Simulation summary

Crystal  Symmetry  measured  Functional  Remark  K0 [GPa]
AgInSn  No. 26  -  PET-OMat-S (machine-learned potential)  -  53
Sc3PdGa3Ge2  P-62m  -  PBEsol  -  104
YAg2GaS4  No. 82  -  MACE-MPA-0 (machine-learned potential)  -  48
ordered In0.4Al0.6P0.4Sb0.6  No. 160  -  PET-OMat-S (machine-learned potential)  -  51
Cs2KRhH6  No. 225  -  vdW-DF2  -  26
Ti2As3S  No. 99  -  PBEsol  -  122
NbMo  No. 65  -  r2SCAN  -  225
ordered Cs2S0.5Te0.5  No. 166  -  PBEsol  -  13
Cd3MoN4  No. 31  -  PBEsol  -  127
ScTi5W2Zn4  No. 139  -  PET-OMat-S (machine-learned potential)  -  112
Cd2GeSe4  No. 82  -  PET-MAD-S 1.6 (machine-learned potential)  -  34
antifluorite Mg2Ge  Fm-3m  bulk modulus 54.6 GPa (single crystal, from measured single-crystal elastic constants)  r2SCAN  -  57
ZnLa2SiO6  No. 148  -  MACE-MPA-0 (machine-learned potential)  -  166
SrPd2SiAs  No. 107  -  HSE06  -  100
Sr2HfSnO6  No. 12  -  MACE-MPA-0 (machine-learned potential)  -  150
Ag4CuGaAs  No. 123  -  SevenNet-0 (machine-learned potential)  doubtful: it relaxed to a cell whose proportions differ from the given one's by over 8%  79